DFT results

[PBE+D3(BJ)] Al4Sb3Bi (Pmm2): average volume per atom = 29.9 A^3/atom
[DFT (PBEsol)] ZrHf3N4 (R-3m): average volume per atom = 11.5 A^3/atom
[DFT (PBE)] rock-salt lutetium nitride: average volume per atom = 13.3 A^3/atom [experiment: volume = 13.53 Å³/atom (diffraction)]
[PET-OMAD-S (machine-learned potential)] PbAu2Ca2 (P4/mbm): average volume per atom = 24.1 A^3/atom [experiment: volume = 24.72 Å³/atom (293 K, diffraction)]
[DFT (r2SCAN)] fluorite-type MgF2 (Fm-3m): average volume per atom = 9.8 A^3/atom [experiment: MgF2 (P42/mnm): volume = 10.88 Å³/atom (diffraction)]
[PET-MAD-S 1.6 (machine-learned potential)] Ga2In3P3Sb2 (Cm): average volume per atom = 26.9 A^3/atom
[DFT (PBEsol)] K2MgNiF6 (P4/mmm): average volume per atom = 12.8 A^3/atom
[PET-OMat-S (machine-learned potential)] Al3AsSb2 (Imm2): average volume per atom = 27.8 A^3/atom
[SevenNet-0 (machine-learned potential)] Ga2AlInO6 (R3): average volume per atom = 10.5 A^3/atom
[DFT (PBEsol)] PdNiPt6Si8 (Pm): average volume per atom = 14.5 A^3/atom
[PET-OMat-S (machine-learned potential)] Fe2PtNi (Pmmm): average volume per atom = 12.7 A^3/atom
[PET-OMat-S (machine-learned potential)] TaHf2Ge4Si2 (C222): average volume per atom = 16.8 A^3/atom
[SevenNet-0 (machine-learned potential)] L10 GaMn: average volume per atom = 13.5 A^3/atom
[DFT (r2SCAN)] pyrite-type PtP2 (Pa-3): average volume per atom = 15.6 A^3/atom [experiment: volume = 15.40 Å³/atom (diffraction)]
[DFT (PBEsol)] TiZrGe2O8 (Immm): average volume per atom = 10.5 A^3/atom
[EAM (force field)] Al12MoWZr2 (Pmmm) (remark: doubtful: it relaxed to a cell whose proportions differ from the given one's by over 8%): average volume per atom = 17.5 A^3/atom
[PET-OMat-S (machine-learned potential)] Ge3Si (P3m1): average volume per atom = 22.9 A^3/atom
[DFT (PBE)] SnGeSb2Te5 (Cm): average volume per atom = 33.3 A^3/atom
[PET-MAD-S 1.6 (machine-learned potential)] Ge4SnSiN8 (I-4): average volume per atom = 11.6 A^3/atom
[DFT (r2SCAN)] AgCuO (Cmme): average volume per atom = 15.1 A^3/atom
[optB88-vdW] SnSi3 (Fmm2): average volume per atom = 25.3 A^3/atom
[PET-MAD-S 1.6 (machine-learned potential)] TaHfC2 (P4/mmm): average volume per atom = 11.7 A^3/atom
[DFT (PBEsol)] ThOS (thorium oxysulfide) (P4/nmm): average volume per atom = 17.3 A^3/atom [experiment: volume = 17.62 Å³/atom (100 K, diffraction)]
[PET-OMat-S (machine-learned potential)] AgLiF2 (I-42d): average volume per atom = 13.9 A^3/atom
[DFT (PBEsol)] KRb2AsCl5F (I4mm): average volume per atom = 28.8 A^3/atom
[DFT (PBE)] Al2GaP3 (P3m1): average volume per atom = 21.1 A^3/atom
[PBEsol+D3] Al2SeS (R3m): average volume per atom = 22.8 A^3/atom
[DFT (PBEsol)] Zn6Cd2S6TeSe (Pm): average volume per atom = 22.0 A^3/atom
[DFT (PBEsol)] D022 Pt3V: average volume per atom = 14.4 A^3/atom [experiment: volume = 14.58 Å³/atom (diffraction)]
[MACE-MPA-0 (machine-learned potential)] Sn3Ba (P63/mmc): average volume per atom = 32.4 A^3/atom [experiment: volume = 30.93 Å³/atom (120 K, diffraction)]
[MACE-MPA-0 (machine-learned potential)] Pb2LaNbS6 (Pmm2): average volume per atom = 30.6 A^3/atom
[DFT (PBEsol)] Zn6Se3Te2S (P1): average volume per atom = 21.3 A^3/atom